Simulation summary

LuScAl2O6 [Pmc21] by AFQMC on the volume (with the RPA's size correction) → volume from auxiliary-field quantum Monte Carlo 9.69 Å3/atom, auxiliary-field quantum Monte Carlo correction to the volume 0.8 %, AFQMC bulk modulus 218 GPa
sodium hexafluorophosphate [Fm-3m, cubic] by AFQMC on the volume (with the RPA's size correction) → volume from auxiliary-field quantum Monte Carlo 14.76 Å3/atom, auxiliary-field quantum Monte Carlo correction to the volume 1.1 %; vs experimental value: volume 13.79 Å³/atom (diffraction)
yttrium orthoaluminate [Pnma, orthorhombic] by AFQMC on the volume (with the RPA's size correction) → volume from auxiliary-field quantum Monte Carlo 10.21 Å3/atom, auxiliary-field quantum Monte Carlo correction to the volume 0.3 %, AFQMC bulk modulus 206 GPa; vs experimental value: bulk modulus 192 GPa; YAlO3 (P63/mmc): volume 12.34 Å³/atom (diffraction)
spinel magnesium orthogermanate by AFQMC on the volume (with the RPA's size correction) → volume from auxiliary-field quantum Monte Carlo 10.05 Å3/atom, auxiliary-field quantum Monte Carlo correction to the volume 0.3 %, AFQMC bulk modulus 175 GPa; vs experimental value: volume 10.01 Å³/atom (diffraction), bulk modulus 179 GPa (spinel, single crystal, 298 K, adiabatic)
magnesium orthosilicate [Fd-3m, cubic] by AFQMC on the volume (with the RPA's size correction) → volume from auxiliary-field quantum Monte Carlo 9.38 Å3/atom, auxiliary-field quantum Monte Carlo correction to the volume 0.2 %, AFQMC bulk modulus 199 GPa; vs experimental value: volume 9.36 Å³/atom (diffraction), bulk modulus 183 GPa (spinel, isothermal)
NaAcAlNbO6 [R3] by AFQMC on the volume (with the RPA's size correction) → volume from auxiliary-field quantum Monte Carlo 11.79 Å3/atom, auxiliary-field quantum Monte Carlo correction to the volume 0.0 %, AFQMC bulk modulus 188 GPa
Ba2CeZrO6 [R-3] by AFQMC on the volume (with the RPA's size correction) → volume from auxiliary-field quantum Monte Carlo 15.87 Å3/atom, auxiliary-field quantum Monte Carlo correction to the volume -0.9 %, AFQMC bulk modulus 140 GPa
BiThPaO6 [Imm2, orthorhombic] by AFQMC on the volume (with the RPA's size correction and r2SCAN's curve) → volume from auxiliary-field quantum Monte Carlo 13.99 Å3/atom, AFQMC bulk modulus 193 GPa
zircon-type lutetium phosphate [I41/amd, tetragonal] by AFQMC on the volume (with the RPA's size correction and r2SCAN's curve) → volume from auxiliary-field quantum Monte Carlo 11.59 Å3/atom; vs experimental value: volume 11.44 Å³/atom (298 K, diffraction)
PbBiOF3 [P4/nmm, tetragonal] by AFQMC on the volume (with the RPA's size correction) → volume from auxiliary-field quantum Monte Carlo 15.91 Å3/atom, auxiliary-field quantum Monte Carlo correction to the volume -1.5 %, AFQMC bulk modulus 104 GPa
SrZn2N2 [P-3m1, trigonal] by AFQMC on the volume (with the RPA's size correction) → volume from auxiliary-field quantum Monte Carlo 13.52 Å3/atom, auxiliary-field quantum Monte Carlo correction to the volume 0.8 %, AFQMC bulk modulus 116 GPa
Zn2MoTc2N6 [Cm, monoclinic] by AFQMC on the volume (with the RPA's size correction) → volume from auxiliary-field quantum Monte Carlo 10.41 Å3/atom, auxiliary-field quantum Monte Carlo correction to the volume 1.6 %, AFQMC bulk modulus 282 GPa
SrAuSF [Cmme, orthorhombic] by AFQMC on the volume (with the RPA's size correction) → volume from auxiliary-field quantum Monte Carlo 19.66 Å3/atom, auxiliary-field quantum Monte Carlo correction to the volume -0.3 %, AFQMC bulk modulus 59 GPa
SrCd2O3 [Immm, orthorhombic] by AFQMC on the volume (with the RPA's size correction) → volume from auxiliary-field quantum Monte Carlo 14.15 Å3/atom, auxiliary-field quantum Monte Carlo correction to the volume -0.9 %, AFQMC bulk modulus 129 GPa
NbBO4 [I41/amd, tetragonal] by AFQMC on the volume (with the RPA's size correction) → volume from auxiliary-field quantum Monte Carlo 8.80 Å3/atom, auxiliary-field quantum Monte Carlo correction to the volume -0.9 %, AFQMC bulk modulus 288 GPa; vs experimental value: volume 8.81 Å³/atom (diffraction)
MgWN2 [R3m, rhombohedral] by AFQMC on the volume (with the RPA's size correction) → volume from auxiliary-field quantum Monte Carlo 9.78 Å3/atom, auxiliary-field quantum Monte Carlo correction to the volume 0.0 %, AFQMC bulk modulus 253 GPa
AgNbF6 [Fm-3m, cubic] by AFQMC on the volume (with the RPA's size correction) → volume from auxiliary-field quantum Monte Carlo 20.52 Å3/atom, auxiliary-field quantum Monte Carlo correction to the volume 0.1 %